First-principles data

Task: estimate the HSE06 result for Ti2ZrO6 in Cm, no. 8 (under an applied pressure of 5 GPa).
Answer: V/N 11 Å³/atom

Task: estimate the r2SCAN+D3(BJ) result for lithium azide in C2/m, no. 12.
Answer: V/N 10 Å³/atom

Task: estimate the PBEsol result for KZnAuSe2 in Cmme.
Answer: V/N 26 Å³/atom

Q: What does rigid-ion Morse (force field) give for zinc-blende strontium oxide?
A: The V/N is 23 Å³/atom.
In experiments on SrO (Fm-3m), the volume is 17.18 Å³/atom (diffraction).